Computed values

barite-type KClO4; RPBE; ε_inf: 2.01
alpha-KNO3 [Pnma]; RPBE; ε_inf: 1.93
rock-salt RbCl; r2SCAN+D3; ε_inf: 2.27; vs observed: electronic permittivity 2.18 (298 K)
alpha-Bi2Te3; r2SCAN+D3; ε_inf: 24.1; vs observed: electronic permittivity 50 (along c)
alpha-GeSe, on the r2SCAN+D4 structure; r2SCAN; ε_inf: 12.2
weissbergite (TlSbS2); PBE+D3; ε_inf: 11.1; vs observed: electronic permittivity 10.732 (300 K, refractive index dispersion)
kyawthuite (BiSbO4) [No. 15]; PBEsol; ε_inf: 5.63
ZrSiO4 [I41/amd], on the r2SCAN+D4 structure; r2SCAN; ε_inf: 3.87; vs observed: electronic permittivity 3.84 (zircon, at optical frequencies, approximate)
monoclinic Mo3Al2O12; PBE+D3 (remark: D3 may have made this false); ε_inf: 3.25
ZnEr2BaO5 [No. 62]; revPBE+D3; ε_inf: 4.50
stibiocolumbite (NbSbO4); r2SCAN0; ε_inf: 4.93
V4Ba3O13 [No. 15]; PBE+U (remark: it relaxed far from the starting structure); ε_inf: 3.41
orthorhombic GeS [No. 62]; r2SCAN0; ε_inf: 7.99; vs observed: electronic permittivity 14.8 (along c)
yttrium iron garnet (Fe5Y3O12), on the r2SCAN+D4 structure; HSE06 (remark: on the structure from r²SCAN+D4); ε_inf: 4.61; vs observed: electronic permittivity 5 (garnet, approximate value)
W3Eu2O12 [No. 15]; HSEsol; ε_inf: 3.81
α-Bi2O5Se [No. 39]; r2SCANh; ε_inf: 4.41
Nb4Sr5O15 [No. 165]; B3LYP; ε_inf: 4.20
BiTaO4 [Pnna]; PBE+D3; ε_inf: 5.87
zincospiroffite (Zn2Te3O8); HSEsol; ε_inf: 3.86
BiTeI [No. 156]; PBE+D3; ε_inf: 12.9; vs observed: electronic permittivity 19 (in the basal plane)
cubic BAs [No. 216]; r2SCAN; ε_inf: 9.32
monoclinic NdPO4; HSEsol; ε_inf: 3.22
CaF2 [No. 225]; PBE0; ε_inf: 2.10; vs observed: electronic permittivity 2.05
diopside (CaMgSi2O6) [C2/c]; BLYP; ε_inf: 2.92
zinc-blende InP [F-43m], on the r2SCAN+rVV10 structure; r2SCAN with spin-orbit coupling (remark: by independent particles and with the shift to HSE06's gap); ε_inf: 9.07; vs observed: electronic permittivity 9.66 (zincblende, 300 K)
Al2BeO4 [No. 62]; r2SCANh; ε_inf: 2.93
Nb2Sr2O7 [No. 36]; r2SCAN+D3; ε_inf: 4.37
α-BiB3O6 [C2]; HSE06+D3; ε_inf: 3.24; vs observed: electronic permittivity 2.9 (monoclinic, single crystal, along b, 300 K, polarized IR reflectivity)
RbTiO5As [No. 33]; r2SCANh; ε_inf: 3.37
NiWO4 [P2/c]; PBEsol+U (remark: on the crystal relaxed again in that, with a U of 6.2 eV on Ni and 6.2 eV on W); ε_inf: 5.44
Ca4PrO10B3 [No. 8]; B3LYP; ε_inf: 2.89
LiBa4Ta3O12 [P63mc]; r2SCAN+D3; ε_inf: 4.34